{"formula": "S2Se2TaW", "sg": "P-6m2, hexagonal", "xc": "optB88-vdW", "near-Fermi-level density of states (DOS, window half-width ≈ 0.4 eV) [states/eV per atom]": 0.355}
{"formula": "O3PbS3Sb2", "sg": "Cm, monoclinic", "xc": "HSE06@PBE", "calculated largest Eg near the Fermi energy [eV]": 2.803, "calculated HOMO-LUMO energy gap ΔEHL [eV]": 2.803}
{"formula": "MgSiO3", "case": "(100) film, about 12 Å thick (on the ordered crystal's own axes)", "xc": "PBE", "EA [eV]": 3.1}
{"formula": "RbLuO2", "sg": "R-3m", "case": "neutral H interstitial, 28-atom cell, from the pure elements", "xc": "r²SCAN", "E_form [eV]": 2.7}
{"formula": "IrSSb", "sg": "Pmn2_1, orthorhombic", "case": "(100) facet, 3.8 Å film", "xc": "LAK", "remark": "doubtful: it includes the strain energy of another functional's geometry", "specific surface energy [J m⁻²]": 0.8}
{"formula": "Ga2SeTe", "sg": "R3m, rhombohedral", "case": "2D form, 3 layers", "xc": "HSE06@PBE", "calculated energy gap [eV]": 1.2, "experiment": "GaTe0.5Se0.5 (alloy, monoclinic, C2/m): band gap 1.8 eV (nanostructure, photoluminescence)"}
{"formula": "MoB4 (molybdenum tetraboride)", "sg": "Immm, orthorhombic", "case": "neutral Mo monovacancy, 25-atom cell, Mo-rich", "xc": "PET-MAD-S 1.6 (machine-learned potential)", "E_form [eV]": 4.8}
{"formula": "Ba2Cu3LaO6", "sg": "P4/mmm, tetragonal", "case": "K replacing Ba, 1 in 4", "xc": "PBEsol", "substitution energy E_sub [eV]": 3.3}
{"formula": "TiIrSi2", "sg": "Pmc21", "case": "(010) surface, 13.9 Å film", "xc": "PBEsol", "vacuum work function [eV]": 4.8}
{"formula": "scheelite-type PbWO4", "sg": "I41/a", "case": "(001) surface, 6.1 Å film", "xc": "PBEsol", "ionization energy [eV]": 7.4}
{"formula": "Ba2ClP", "sg": "R-3m, rhombohedral", "case": "(11-20) facet, 6.9 Å film", "xc": "PBEsol", "calculated energy gap [eV]": 0.5}
{"formula": "C5HfSi4", "sg": "I-4, tetragonal", "case": "(100) facet, 10.6 Å film", "xc": "MS2", "remark": "doubtful: it includes the strain energy of another functional's geometry", "specific surface energy [J m⁻²]": 3.7}
{"formula": "GaInP2", "sg": "Pmn2_1, orthorhombic", "xc": "MACE-MPA-0 (machine-learned potential)", "formation energy from the elements [eV per atom]": -0.3}
{"formula": "Cd2SSe", "sg": "R-3m, rhombohedral", "case": "Te replacing Se, 1 in 7", "xc": "optB88-vdW", "near-Fermi-level density of states (DOS, window half-width ≈ 0.4 eV) [states/eV per atom]": 0.150}
{"formula": "S3SiZn", "sg": "Cc, monoclinic", "case": "(010) facet, 22.2 Å film", "xc": "MACE-MPA-0 (machine-learned potential)", "specific surface energy [J m⁻²]": 0.4}
{"formula": "PbGe", "sg": "F-43m", "case": "Bi substituting for Pb, 25% Bi", "xc": "SCAN", "near-Fermi-level density of states (DOS, window half-width ≈ 0.4 eV) [states/eV per atom]": 0.262}
{"formula": "InBi (indium bismuthide)", "sg": "P4/nmm, tetragonal", "case": "(100) facet, 7.3 Å film", "xc": "PBE", "remark": "doubtful", "near-Fermi-level density of states (DOS, window half-width ≈ 0.2 eV) [states/eV per atom]": 0.510}
{"formula": "beta-tin", "sg": "I4_1/amd, tetragonal", "case": "substitutional Al, 3.12% Al", "xc": "PBE", "a-axis length [Å]": 5.913, "lattice parameter c [Å]": 3.213, "⟨dNN⟩ (dopant site, 6-fold coordination) [Å]": 2.971, "ΔV/V (per-atom volumes) [%]": -1.105}
{"formula": "BInP2", "sg": "R3m, rhombohedral", "case": "(11-20) facet, 9.1 Å film", "xc": "r²SCAN+SOC", "remark": "doubtful: it includes the strain energy of another functional's geometry", "specific surface energy [J m⁻²]": 0.1}
{"formula": "AsCa4I2P", "sg": "C2/m, monoclinic", "xc": "PBE", "remark": "without LO-TO splitting", "highest-frequency Γ mode without LO–TO splitting [1/cm]": 259}
{"formula": "C3Hf2W2", "sg": "R-3m, rhombohedral", "case": "neutral Hf monovacancy, 28-atom cell", "xc": "PBE", "near-Fermi-level density of states (DOS, window half-width ≈ 0.4 eV) [states/eV per atom]": 0.412}
{"formula": "B2 AlPd", "case": "(110) facet, 8.6 Å film", "xc": "PET-OMat-S (machine-learned potential)", "specific surface energy [J m⁻²]": 1.1}
{"formula": "MgTe3Zn2", "sg": "P3m1, trigonal", "case": "(11-20) facet, 4.4 Å film", "xc": "LDA", "ionization energy [eV]": 5.8}
{"formula": "MoTe2 (molybdenum ditelluride)", "sg": "P2_1/m, monoclinic", "case": "2D form, 1 layer", "xc": "PBE+D3(BJ)", "formation energy from the elements [eV per atom]": -0.1}
{"formula": "HgO2Rb2", "sg": "Fmmm, orthorhombic", "xc": "MACE-MPA-0 (machine-learned potential)", "volume [Å3/atom]": 26, "experiment": "HgO2Rb2 (I4/mmm): volume 24.39 Å³/atom (diffraction)"}
{"formula": "RhSi (rhodium silicide)", "sg": "P2_1/c, monoclinic", "case": "(010) facet, 9.2 Å film", "xc": "PBE", "nearest-neighbor distance averaged over all atoms [Å]": 2.389, "film thickness measured between the outermost atomic centers [Å]": 7.509, "minimum interatomic distance [Å]": 2.332}
{"formula": "MoN2V", "sg": "P-3m1, trigonal", "xc": "SevenNet-l3i5 (machine-learned potential)", "volume [Å3/atom]": 9}
{"formula": "MgO6Zn5", "sg": "Cm, monoclinic", "case": "neutral Zn monovacancy (site 4 of 5), 24-atom cell, from the pure elements", "xc": "PBE", "E_form [eV]": 5.3}
{"formula": "Li2Na2SeTe", "sg": "R3m, rhombohedral", "case": "neutral Na monovacancy (next to 6 Li, 3 Se and 1 Te), 24-atom cell", "xc": "PBEsol", "average outward displacement of the defect's nearest neighbors [Å]": -0.202, "maximum host-atom displacement [Å]": 0.597}
{"formula": "CoNiAl2", "sg": "P21", "xc": "PBE", "formation energy from the elements [eV per atom]": -0.5}
{"formula": "InLa2O6Sc", "sg": "P2_1/c, monoclinic", "case": "(010) facet, 11.7 Å film", "xc": "B3LYP", "calculated minimum direct energy gap [eV]": 4.614}
{"formula": "AsN", "sg": "Cmc21", "case": "sheet, 1 layer", "xc": "HSE06@PBE", "ionization energy [eV]": 5.7}